Simulation summary

compound	symmetry	case	functional	remark	electron effective mass m* [m₀]	lab value
barium zirconium lead oxide Ba2ZrPbO6	P4/mmm	-1% isotropic strain within the (110) plane	vdW-DF-C09	-	0.28	-
Sc2GeSnO7	Cm	-	DFT-r2SCAN	-	0.52	-
rock-salt RbBr	Fm-3m	-	WC	-	0.37	-
GeSc2Te4	-	two-dimensional structure, uniaxial ε = +1.6% along the shortest lattice translation	DFT-PBEsol	doubtful	1.32	-
Al2AsGa4P5	Cm	-1% isotropic strain within the (001) plane	RPBE	-	0.14	-
cesium chromium sulfide CsCrS2	R-3m	-	DFT-PBEsol	-	0.49	-
K3TaNb2O9	Cm	+3% biaxial strain in the (001) plane	DFT-PBEsol	-	0.54	-
strontium titanium tin oxide Sr2TiSnO6	Pmm2	-	DFT-PBE	doubtful	1.59	-
cadmium gallium sulfide CdGa2S4	Fd-3m	uniaxial strain ∥ [001]: +2.4%	AM05	-	0.11	unstrained CdGa2S4 (I-4): electron mass 0.19 m_e (single crystal, in the basal plane, 10 K, analysis of measured exciton spectra)
aluminum yttrium oxide AlYO3	P3m1	-	DFT (LDA)	-	0.39	-
lithium bismuth oxide LiBiO3	R-3c	-	DFT-PBEsol	-	0.54	-
scandium indium gallium oxide Sc2InGaO6	P-6m2	-	DFT-PBE	-	0.38	-
ordered Al0.75Ga0.25As	P-43m	+4.5% equibiaxial strain in (111), other strain components zero	DFT-PBE	-	0.05	-
SeTeW	P-6m2	-	vdW-DF-cx	-	0.48	-
H4KN2Rb	Pm	uniaxial strain ∥ [100]: -0.75%	DFT (LDA)	-	0.39	-
Ge3Sn3N8	Pm	-	DFT-PBE	-	0.14	-
hexagonal BN	-	at a pressure of 1.5 GPa	rev-vdW-DF2	-	0.47	-
potassium lithium bismuth oxide KLi6BiO6	R-3m	uniaxial strain ∥ [1-100]: +1%	GLLB-SC	-	0.66	-
PbFCl-type BrFPb	-	cell parameters taken from PbFCl	DFT-PBEsol	-	0.38	-
ordered In0.5Al0.5Sb	Cm	uniaxial strain ∥ [001]: -2%	DFT-PBE	-	0.07	-
lithium bismuth niobium oxide Li2BiNbO6	R-3	+0.5% isotropic strain within the (0001) plane	DFT-r2SCAN	-	0.66	-
Bi2BrCd2IS4	Cm	+2.4% isotropic strain within the (001) plane	DFT-r2SCAN	-	0.35	-
SnGe4SiN8	C2/m	+2.4% biaxial strain in the (010) plane, other dimensions held	DFT-PBE	-	0.14	-
CsGe3P3	Pmc21	-	DFT-PBEsol	-	0.45	-
ordered Ga0.2Al0.8As	Cm	-	DFT-r2SCAN	doubtful	0.33	-
ordered Cd0.2Zn0.8S	I-4m2	cell parameters taken from CdZn4Se5	DFT-PBE	-	0.13	-
CaBrCl	P2/m	-2.4% biaxial strain in the (001) plane	PBE+D3(BJ)	-	0.79	-
Al2B3N3P2	Cm	at a pressure of 10 GPa	DFT (LDA)	-	0.44	-
magnesium cadmium zinc oxide Mg4CdZnO6	P-3m1	-	DFT-PBEsol	-	0.36	-
cubic perovskite CsF3Mg	-	+3% uniaxial deformation along [111], cell otherwise fixed	DFT-PBEsol	-	0.43	-
O6Si2Ti	C222	-	DFT-PBE	doubtful	3.28	-
Ga3InSSe3	P3m1	at a pressure of 1.5 GPa	r²SCAN+D3(BJ)	-	0.17	-